Computed values

Al2GeS [I-42d], -0.5% biaxial strain in the (110) plane; DFT-HSE06; calculated smallest direct gap 2.097 eV; strain energy per atom 0.505 meV atom⁻¹; mean biaxial stress (tension positive) -0.740 GPa
Zn2Mg4Te3S3 [P1, No. 1]; DFT-PBEsol (remark: without LO-TO splitting); highest Γ-point phonon frequency 343 cm-1
HgCd2MgTe4 [Pm, No. 6], under 6 GPa pressure; DFT-PBEsol; volume 30.4 Å³/atom
Hf2Ir [P4/mmm]; DFT-PBEsol; mass per unit volume 16.49 g/cm³; mean distance to the closest neighbouring atom 2.845 Å; lattice parameter a 3.286 Å; c-axis lattice parameter 10.24 Å; mean distance between the iridium site and the 8 closest atoms 2.806 Å
NaH3N3C3O3Cl [R3m], -1.5% biaxial strain in the (0001) plane; evGW@r²SCAN; calculated smallest direct gap 9.552 eV
GaAlIn2Te4 [C2, No. 5]; PET-MAD-S 1.6 (machine-learned potential) (remark: doubtful: it relaxed to a cell whose proportions differ from the given one's by over 8%); heat of formation -0.38 eV per atom
D022 Pt3V [I4/mmm, No. 139], under biaxial strain of +2% in the (100) plane; DFT-PBEsol; volume 14.6 Å³/atom; vs expt.: unstrained Pt3V (I4/mmm): volume = 14.58 Å³/atom (diffraction)
SiO2 [P6_322, No. 182], +2.4% [0001] uniaxial strain; non-SCC DFTB (tight binding); volume 14.8 Å³/atom; vs expt.: unstrained SiO2 (P3221): volume = 12.55 Å³/atom (diffraction)